Calculations on L12 TiPd3 in Pm-3m with MEAM (force field) yield a mean atomic volume of 15 Å3/atom. When it is measured, the volume is 13.94 Å³/atom (diffraction).

Calculations on YCuC in P4_2/mmc with GGA-PBEsol yield a mean atomic volume of 15 Å3/atom.

With GGA-PBEsol, we obtain for MgZnBiSbN4 in Pc (+2% biaxial strain in the (001) plane) a mean atomic volume of 15 Å3/atom.

With SOGGA, we obtain for Ca2MgAsN in P4/mmm a mean atomic volume of 19 Å3/atom.

With HSE06, we obtain for Co2Ti3Al3 in P4/mmm a mean atomic volume of 14 Å3/atom.

Calculations on AgBiS in P1 (pressurized to 4 GPa) with GGA-PBEsol yield a mean atomic volume of 23 Å3/atom.

Calculations on Ruddlesden–Popper Sr3V2O7 (+1.2% strain applied along the [100] axis) with r²SCAN yield a mean atomic volume of 13 Å3/atom.

Calculations on NaCu2VSe4 in P-42m with MACE-MPA-0 (machine-learned potential) yield a mean atomic volume of 28 Å3/atom.

With rev-vdW-DF2, we obtain for HfZr3STe7 in P3m1 (-0.8% equibiaxial strain in (0001)) a mean atomic volume of 29 Å3/atom.

With HSE06, we obtain for BeCd3S2Te2 in R3m a mean atomic volume of 27 Å3/atom.

Calculations on PrAlH6 in R-3m with GGA-PBEsol yield a mean atomic volume of 9 Å3/atom.

With PET-MAD-S 1.6 (machine-learned potential), we obtain for BaMoSe3 in Pm-3m a mean atomic volume of 25 Å3/atom.